DFT results

HfPbSi3O9 (space group P-6c2) by r²SCAN -> volume 13.7 Å³ per atom
ZrGe2SiO8 (space group Pm) by rigid-ion Morse (force field) (remark: doubtful: the cell and its end members may not have kept one structure) -> energy of mixing from Ge3SiO8 and Zr3SiO8 in the P2/m structure 38.63 meV/atom
InAlSbP (space group Cm) by PBEsol+D3(BJ) (remark: doubtful: it includes the strain energy of another functional's geometry) -> energy of mixing from InAlSb2 and InAlP2 in the R3m structure 19.06 meV/atom
In3NPAs (space group Imm2) by SevenNet-0 (machine-learned potential) -> elastic Debye temperature 213.6 K
Hf2Se3S (space group Cm) by PBE+D3(BJ) -> volume 23.6 Å³ per atom
BaO2 (space group Pnma), O-site F (site 2 of 2), sublattice concentration 1/16 by PBE+D4 -> net spin moment of the cell 1 μB, largest spin moment on one atom 0.305 μB
ScInAl2O6 (space group R3) by GGA-PBE -> electron effective mass 0.40 electron masses
γ-TiCu (space group P4/nmm), (001) surface, 11.9 Å film by GGA-PBEsol -> density of states within about 0.2 eV of the Fermi level 1.169 states/eV per atom
alpha-Ge3N4, neutral Ge vacancy (site 2 of 2), cell size N_atoms = 28 by GGA-PBEsol -> mean outward shift of the defect site's first shell of neighbours 0.047 Å, largest shift of a host atom 0.303 Å
InSb3Se4TeS, nanosheet by GGA-PBEsol (remark: doubtful) -> ionization energy 5.22 eV
In4GaP5 (space group Imm2), (100) surface, 4.1 Å film by optB88-vdW (remark: doubtful: it includes the strain energy of another functional's geometry) -> surface energy 0.67 J/m²
Co (space group Fm-3m) by GGA-PBE -> density of states within about 0.4 eV of the Fermi level 1.143 states/eV per atom, spin polarisation near the Fermi level -69.17 %, largest spin moment on one atom 1.631 μB, Drude plasma energy (mean over directions) 7.414 eV, resistivity times mean free path, ρλ (mean over directions) 4.559 10⁻¹⁶ Ω m²; vs experimental value: Co (P63/mmc): plasma energy = 3.97 eV (Drude fit by eye to infrared optical constants), product of resistivity and mean free path = 12.2 10⁻¹⁶ Ω m² (film, by Fuchs' model, Fuchs-Sondheimer fit of resistivity against thickness); Co (cubic close-packed (fcc), nanocrystalline, Fm-3m): ordered moment = 1.8 μB (film, 21.6 nm, for Co, 300 K, SQUID magnetometry)
D019 Co3Mo (space group P63/mmc) by GGA-PBEsol -> magnetic moment 0.22 μB per atom
SnZnO3(001) surface (space group C2/m), film 12.0 angstroms in thickness by optB88-vdW -> ionization energy 7.80 eV
CdAgLi2(110) surface (space group F-43m), film 4.6 angstroms in thickness by GGA-PBEsol (remark: doubtful) -> density of states within about 0.2 eV of the Fermi level 0.374 states/eV per atom
FeCrBr6 (space group R3) by rev-vdW-DF2 (remark: not the ground state) -> magnetic moment 1.00 μB per atom
Fe2AsCl (space group P4mm), sheet, 3 layers by PBE+D3(BJ) -> cleavage energy 0.41 J/m²
SnSi5Ge6 (space group Pmm2), neutral Si vacancy (site 1 of 3), vs. pure elements, 24 atoms/cell by PET-OMAD-S (machine-learned potential) -> formation energy 2.14 eV
MoSeTe (space group P-3m1) by HSE -> computed widest gap near the Fermi level 0.903 eV, computed gap between filled and empty levels 0.903 eV
Ga2AlLi3S6 (space group C2), nanosheet, 3-layer-thick film by PBE+D3(BJ) -> cleavage energy 0.36 J/m²
SiSSe (space group P3m1), nanosheet, 1-layer by PBE+D3(BJ) -> computed band gap 0.64 eV
SrSi2(001) surface (space group P4332), film 4.9 angstroms in thickness by PET-OMAD-S+D3(BJ) (machine-learned potential) -> surface energy 1.15 J/m²
TiPtSi (space group F-43m), neutral Li interstitial, 24-atom cell by GGA-PBE (remark: doubtful) -> net spin moment of the cell 0.353 μB, largest spin moment on one atom 0.044 μB
VGaTe4 (space group P2/m), neutral vanadium vacancy, cell size N_atoms = 24 by PBE+D3(BJ) -> density of states within about 0.4 eV of the Fermi level 0.674 states/eV per atom, spin polarisation near the Fermi level 0.71 %, net spin moment of the cell 0.801 μB, largest spin moment on one atom 1.302 μB